| Compound | Space group | Case | Method | Remark | Result | lab value |
|---|---|---|---|---|---|---|
| (112̄0)-oriented ordered In₀.₅Ga₀.₅As₀.₅Sb₀.₅ surface | R3m | 4.3 Å film | LDA | - | electron affinity 3.93 eV | - |
| AlTa | R3̄m | - | PBEsol | doubtful: it includes the strain energy of another functional's geometry | energy of formation -0.06 eV per atom | AlTa (phase not stated): formation enthalpy = -19.2 kcal/mol (298 K) |
| ordered InAl₀.₅Ga₀.₅O₃ | R3 | - | MACE-MPA-0+D3(BJ) (machine-learned potential) | - | shear modulus (Hill average) 84.50 GPa; Young's modulus (Hill average) 218.2 GPa; highest zone-centre vibration of the computed cell 648.6 cm⁻¹; energy of mixing from InGaO3 and InAlO3 in the R3c structure 2.505 meV/atom; Poisson's ratio (Hill average) 0.291; longitudinal speed of sound in a polycrystal 6.638 km/s | - |
| romarchite (stannous oxide) | - | 2D sheet, 3 layers | r²SCAN+rVV10 | - | electron affinity 3.86 eV | SnO (P4/nmm): electron affinity = 3.8 eV (printed film about 4 nm thick, UPS) |
| bcc Fe | Im-3m | (001) surface, 18.4 Å film | MEAM (force field) | - | surface energy 2.51 J/m² | Fe (δ, Im-3m): mean surface energy = 1.91 J/m² (at melting point, in argon, zero creep) |
| (110)-oriented ordered Ge₀.₅Si₀.₅O₂ surface | C222₁ | 15.2 Å film | LDA | - | ionization potential 8.55 eV | - |
| (112̄0)-oriented ordered Mg₀.₅Zn₀.₅O surface | R3m | 9.8 Å film | PBE0@PBE | - | calculated smallest direct gap 4.389 eV | Mg0.5Zn0.5O (alloy, P63mc): band gap = 4.5 eV (film) |
| magnesium silicon nitride (MgSiN₂) | P3m1 | (112̄0) slab, 6.2 Å film | HSE06@PBE | - | electron affinity 2.79 eV | - |
| Pd₂Pt₃ | C2/m | Ni_Pd, 1 in 12 | PBE | doubtful: it includes the strain energy of another functional's geometry | substitution energy 0.02 eV | - |
| ordered Si₀.₂₅Ge₀.₇₅O₂ | C2 | - | MACE-MPA-0 (machine-learned potential) | - | energy of mixing from SiO2 and GeO2 in the P41212 structure 5.099 meV/atom | - |
| (100)-oriented MoNbSi₆W surface | Fmm2 | 9.1 Å film | PET-OMat-S (machine-learned potential) | - | surface energy 1.94 J/m² | - |
| Ca₃Cl₃P perovskite | - | Ge_P, 1 in 4 | PBE | - | net spin moment of the cell 0.997 μB; largest spin moment on one atom 0.249 μB | - |
| YSc4GaN6 | P2/m | Si substituting for N (site 2 of 4), 1 in 12 | PBEsol | - | lattice constant a 5.446 Å; lattice constant b 3.275 Å; lattice constant c 8.385 Å; mean distance from the doped site to its 6 nearest neighbours 2.623 Å; change in volume per atom 8.495 % | - |
| ordered PbSe₀.₅Te₀.₅ | P4mm | - | r2SCAN | - | lattice constant a 4.502 Å; lattice constant c 6.455 Å; density 7.882 g/cm³; mean distance to the nearest neighbour 3.030 Å; shortest distance between two atoms 2.918 Å | - |
| PbCdSSe | R3m | neutral S vacancy, 28-atom cell, from the pure elements | PET-MAD-S 1.6 (machine-learned potential) | doubtful: it includes the strain energy of another functional's geometry | defect formation energy 2.90 eV | - |
| MnP-type palladium monosilicide | Pnma | Ag_Pd, 1 in 16 | rev-vdW-DF2 | doubtful: it includes the strain energy of another functional's geometry | substitution energy 1.94 eV | - |
| (110)-oriented zinc-blende ZnSe surface | - | 14.2 Å film | Stillinger-Weber (force field) | - | surface energy 0.95 J/m² | surface energy = 0.6 J/m² ((110) face, fracture energy, fracture experiments) |
| CeCu₂GeSi | I4mm | - | PBE | - | volume 17.0 Å³ per atom | - |
| FeNi | R3̄m | - | PBEsol | - | net moment 1.61 μB per atom | Fe0.5Ni0.5 (alloy, Fm-3m): saturation moment per atom = 1.56 μB (single crystal, 300 K, disordered, volume magnetization) |
| InCl | Cmcm | (001) surface, 11.2 Å film | HSE06@PBE | - | ionization potential 5.46 eV | - |
| (001)-oriented Al₅Ni surface | P2/m | 6.6 Å film | PBEsol | - | work function 4.15 eV | - |
| alpha-ThSi2-type LaSi2 | I41/amd | neutral Si vacancy, 30-atom cell, La-rich | r2SCAN | - | defect formation energy -0.76 eV | - |
| RhCo2 | P-6m2 | Au substituting for Co (site 3 of 5), 12.5% Au | vdW-DF-C09 | - | density of states within about 0.4 eV of the Fermi level 1.171 states/eV per atom; spin polarisation near the Fermi level -28.44 %; net spin moment of the cell 14.79 μB; largest spin moment on one atom 1.883 μB | - |
| ordered Ge₀.₉Si₀.₁ | R3m | V_Ge⁰ (site 2 of 9), 30-atom cell, Si-rich | PBE | doubtful: it includes the strain energy of another functional's geometry | defect formation energy 1.89 eV | - |
| Al4In7GaN12 | P3m1 | neutral Al vacancy (site 1 of 2), 24-atom cell | LDA | - | net spin moment of the cell 2.969 μB; largest spin moment on one atom 0.752 μB | - |
| delta-AuSn | P63/mmc | (10-10) surface, 11.3 Å film | PBEsol | - | mean distance to the nearest neighbour 2.788 Å; distance between the film's outermost nuclei 9.607 Å; shortest distance between two atoms 2.754 Å | - |
| (100)-oriented BaGaLaO₄ surface | I4mm | 9.9 Å film | optB88-vdW | doubtful: it includes the strain energy of another functional's geometry | surface energy 1.22 J/m² | - |
| IrLaP | I4₁md | - | r²SCAN+D3(BJ)-ATM | - | density of states within about 0.2 eV of the Fermi level 0.584 states/eV per atom | - |
| MnGa2S4 | I-4 | neutral Ga vacancy (site 2 of 2), 35-atom cell | PBEsol | - | mean outward shift of the defect site's first shell of neighbours -0.342 Å; largest shift of a host atom 0.514 Å | - |
| (112̄0)-oriented MnOSZn surface | P3m1 | 5.5 Å film | PBE | - | electron affinity 3.93 eV | - |
| TiSnSe4 | P-3m1 | neutral Sn-on-Ti antisite, 24-atom cell, from the pure elements | PET-OMAD-S (machine-learned potential) | doubtful: it includes the strain energy of another functional's geometry | defect formation energy 2.50 eV | - |
| potassium yttrium tetrafluoride (KYF₄) | R3̄m | (112̄0) slab, 8.1 Å film | PBE | - | ionization potential 7.63 eV | - |